DFT results

hexagonal tungsten carbide [P-6m2], biaxially strained by -1.5% in the (0001) plane by DFT (r2SCAN) -> electronic DOS in a window of about ±0.2 eV centered on the Fermi energy 0.123 states/eV per atom, energy relative to the unstrained structure 14.17 meV/atom, mean in-plane normal stress in the tension-positive convention -14.76 GPa
Sn<sub>3</sub>AlBa<sub>4</sub> [Pmm2], biaxially strained by +3.6% in the (001) plane by DFT-PBE -> electronic DOS in a window of about ±0.2 eV centered on the Fermi energy 0.545 states/eV per atom, energy relative to the unstrained structure 16.30 meV/atom, mean in-plane normal stress in the tension-positive convention 1.803 GPa
Ag<sub>3</sub>KSe<sub>2</sub> [C2/m], +3% biaxial strain in (010), no Poisson relaxation by DFT (r2SCAN) -> energy relative to the unstrained structure 8.664 meV/atom, mean in-plane normal stress in the tension-positive convention 1.816 GPa
α-tantalum, biaxially strained by +3% in the (110) plane by DFT (r2SCAN) (remark: doubtful) -> energy relative to the unstrained structure 24.18 meV/atom
Ag2BrI [C2/m] by SevenNet-l3i5 (machine-learned potential) -> mean atomic volume 27.4 Å^3/atom
MgZnO2 [P3m1] by MACE-MPA-0 (machine-learned potential) -> G<sub>Hill</sub> 43.37 GPa, VRH Young's modulus 116.7 GPa, energy relative to the Pmn21 phase 0.27 meV/atom
argutite (germanium dioxide), uniaxial strain ε = +0.8% along [100] by WC -> lowest ω<sub>opt</sub>(Γ) (< 0 if imaginary) 111.6 cm⁻¹
NaFeF<sub>3</sub> (sodium iron trifluoride) [Cmcm], AFM, alternating (001) planes by DFT-PBEsol -> density ρ 3.974 g cm⁻³, nearest-neighbor distance averaged over all atoms 2.104 Å
Nb<sub>2</sub>Hg<sub>2</sub>O<sub>7</sub> [Fd-3m], +1% biaxial strain in (001), no Poisson relaxation by DFT-PBEsol -> lowest ω<sub>opt</sub>(Γ) (< 0 if imaginary) -120.5 cm⁻¹
Co<sub>2</sub>RbCs<sub>3</sub>O<sub>5</sub> [C2/c] by DFT (r2SCAN) -> calculated lowest unoccupied minus highest occupied band energy on the Brillouin-zone sampling grid (can exceed the band gap, 0 if smaller than 0.1 eV) 0.90 eV
ordered AlSb<sub>0.25</sub>As<sub>0.75</sub> [P3m1] by DFT-PBEsol (remark: doubtful) -> mean atomic volume 24.4 Å^3/atom
2H-copper scandium oxide [P6<sub>3</sub>/mmc], biaxially strained by -1% in the (0001) plane by GLLB-SC -> calculated lowest direct band-gap energy E<sub>dir</sub> 4.799 eV [experimental value: unstrained CuScO2 (3-layer polytype, R-3m): optical gap = 3.88 eV (powder, UV-vis absorption spectra)]
NiPtFe<sub>2</sub> [Cmmm], biaxially strained by +3% in the (010) plane by DFT-PBEsol (remark: doubtful) -> energy relative to the unstrained structure 20.76 meV/atom
PtSn<sub>2</sub>TiSe<sub>8</sub> [C2/m] by MACE-MPA-0 (machine-learned potential) -> bulk modulus B 28 GPa
MoCo [P-6m2] by DFT-PBEsol -> mean atomic volume 12.8 Å^3/atom
WTa<sub>2</sub>Ge<sub>6</sub> [C222], uniaxial strain ε = -4.5% along [100] by DFT (LDA) -> electronic DOS in a window of about ±0.2 eV centered on the Fermi energy 0.332 states/eV per atom
Sn<sub>6</sub>Ru<sub>4</sub>Gd [I-42m] by PBE+U -> formation energy per atom -0.29 eV per atom
ordered Ga<sub>0.5</sub>Al<sub>0.5</sub>As [P-4m2] by GW (G0W0 from PBEsol) -> calculated lowest direct band-gap energy E<sub>dir</sub> 1.752 eV
Cs2RbF3 [I4/mmm], +2.4% biaxial strain in the (110) plane, other dimensions held by DFT-PBE (remark: without LO-TO splitting) -> top zone-centre optical mode 174 cm⁻¹
ordered AlP<sub>0.5</sub>As<sub>0.5</sub> [R3m], -3% biaxial strain in (0001), no Poisson relaxation by DFT-PBE -> nearest-neighbor distance averaged over all atoms 2.374 Å, shortest P–neighbor distance in the first coordination shell 2.356 Å, longest P–X distance (X = first-shell neighbor) 2.360 Å
rock-salt NaCl [Fm-3m], +2% uniaxial strain along [001] by DFT (LDA) (remark: doubtful) -> lowest ω<sub>opt</sub>(Γ) (< 0 if imaginary) 170.0 cm⁻¹
Sn<sub>4</sub>CoMn [I422] by DFT (r2SCAN) (remark: not the ground state) -> electronic DOS in a window of about ±0.2 eV centered on the Fermi energy 0.549 states/eV per atom, spin polarization P close to the Fermi level -19.38 %, highest spin magnetic moment among all atomic sites 3.363 μB
WS<sub>2</sub> (tungsten disulfide), 2D sheet, isotropic in-plane strain of +3% by DFT-PBE -> nearest-neighbor distance averaged over all atoms 2.442 Å, thickness t measured between outermost atomic centres 3.081 Å, shortest S–neighbor distance in the first coordination shell 2.442 Å, longest S–X distance (X = first-shell neighbor) 2.442 Å
PtCrRb<sub>4</sub>F<sub>12</sub> [R-3m], at the lattice parameters of K<sub>4</sub>CrPtF<sub>12</sub> by DFT-PBE -> magnetic moment 0.11 μB per atom